{"formula": "rhombohedral La₂GaAlO₆", "sg": "R-3", "case": "(01-18)-oriented surface", "xc": "r2SCAN", "E_surf [J/m^2]": 1.4}
{"formula": "orthorhombic Ti₅B₆", "sg": "Cmmm", "xc": "PBEsol", "rigidity modulus [GPa]": 217, "Young's modulus [GPa]": 494}
{"formula": "Y2MgNiO6", "sg": "P21/c", "xc": "r2SCAN+U", "magnetization M [μB per atom]": 0.0}
{"formula": "monoclinic Ca₃In₂P₄", "sg": "C2/c", "xc": "r2SCAN", "crystal density [g/cm³]": 3.49, "E_compound − E_competing phases [meV/atom]": 45, "cohesive energy [eV per atom]": 3.71}
{"formula": "tetragonal MgZr₄", "sg": "I4/m", "xc": "r2SCAN", "atomic volume [Å³/atom]": 23}
{"formula": "BaNb2O6", "sg": "P-31m", "case": "(10-11) surface", "xc": "r2SCAN", "valence band maximum below the vacuum level [eV]": 7.2}
{"formula": "orthorhombic CsBe₂Al₂SbTe₄", "sg": "C222", "xc": "HSE06+D3", "magnetization M [μB per atom]": 0.0}
{"formula": "cubic LaMgCo₄", "sg": "F-43m", "case": "(100)-oriented surface", "xc": "RPBE", "remark": "on (100), next to Co, La and Mg", "activation barrier Ea for N₂(ads) dissociation calculated with the RPBE functional [eV]": 1.44, "N₂ dissociation TS energy (RPBE) [eV]": 0.64, "DFT-RPBE energy of side-by-side N₂ dissociation products [eV]": -0.24}
{"formula": "monoclinic NaCaHO", "sg": "Pm", "xc": "r2SCAN", "stabilisation energy of the self-trapped hole relative to the delocalised hole [eV]": 0.90, "separation between the STH level and the top of the valence band [eV]": 1.92}
{"formula": "KAg2SbS4", "sg": "I-42m", "xc": "r2SCAN", "calculated min. direct gap [eV]": 1.53}
{"formula": "monoclinic TlCu₇Pd₂₄S₁₄", "sg": "Cm", "xc": "r2SCAN", "crystal density [g/cm³]": 8.47, "cohesive energy [eV per atom]": 3.98, "N(EF) [per eV per atom]": 0.38}
{"formula": "Sc4ZrNb3Al6", "sg": "P6mm", "case": "(11-20) surface", "xc": "r2SCAN", "work function [eV]": 4.2}
{"formula": "orthorhombic WPt₃", "sg": "Pmmn", "case": "(001)-oriented surface, slab: large", "xc": "the study of adsorption in BEEF-vdW (on RPBE's structures)", "σ_BEEF-vdW(ΔE_ads(C)) [eV]": 0.24, "σ_BEEF-vdW(ΔE_ads(O)) [eV]": 0.51, "σ_BEEF-vdW(ΔE_ads(C) − ΔE_ads(O)) [eV]": 0.66}
{"formula": "hexagonal CsTa₂WSi₆N₁₂", "sg": "P-62m", "xc": "r2SCAN", "crystal density [g/cm³]": 5.93, "E_compound − E_competing phases [meV/atom]": 8, "cohesive energy [eV per atom]": 6.18, "N(EF) [per eV per atom]": 0.11}
{"formula": "rhombohedral Ca₃Bi₄Cr₂O₁₉", "sg": "R-3", "xc": "HSE06", "calculated min. direct gap [eV]": 2.84, "calculated E_gap with SO coupling [eV]": 2.86}
{"formula": "rhombohedral CoNi₃Si₆P₂", "sg": "R-3m", "xc": "r2SCAN", "magnetization M [μB per atom]": 0.0}
{"formula": "orthorhombic copper germanate", "xc": "r2SCAN+U", "atomic volume [Å³/atom]": 12, "lab value": "volume 11.95 Å³/atom (diffraction)"}
{"formula": "tetragonal AlCr₄Te₄", "sg": "I4/m", "xc": "r2SCAN", "rigidity modulus [GPa]": 15, "Young's modulus [GPa]": 39}
{"formula": "monoclinic CoAlO₃", "sg": "P2₁/c", "xc": "r2SCAN", "atomic volume [Å³/atom]": 8}
{"formula": "tetragonal Ba₂HgTe₂", "sg": "P4/nmm", "xc": "G0W0 with spin-orbit coupling", "calculated electronic band gap [eV]": 1.8}
{"formula": "hexagonal ScNbSi", "sg": "P-62m", "xc": "a learned potential, on a structure that the potential relaxed and DFT didn't", "MLIP-relaxed volume (no DFT relaxation) [Å³/atom]": 17.97, "MLIP formation energy (MLIP-relaxed structure, no DFT relaxation) [eV per atom]": -0.561, "ML-potential decomposition energy (negative if stable, structure relaxed by the potential and not by DFT) [meV/atom]": 113}
{"formula": "triclinic Ag₂Nb₃O₉", "sg": "P1", "xc": "r2SCAN", "maximum local magnetic moment [μB]": 0.40, "volume magnetization μ0M [T]": 0.07, "magnitude of the spin polarization at the Fermi level [%]": 100, "E(lowest non-FM order) − E(FM) [meV per magnetic atom]": 6}
{"formula": "tetragonal Ba₅Ti₃O₁₀(O₂)", "sg": "P4/nmm", "xc": "HSE06", "calculated min. direct gap [eV]": 3.29}
{"formula": "hexagonal Hf₅Tl₂B₈", "sg": "P-6m2", "xc": "r2SCAN", "atomic volume [Å³/atom]": 13}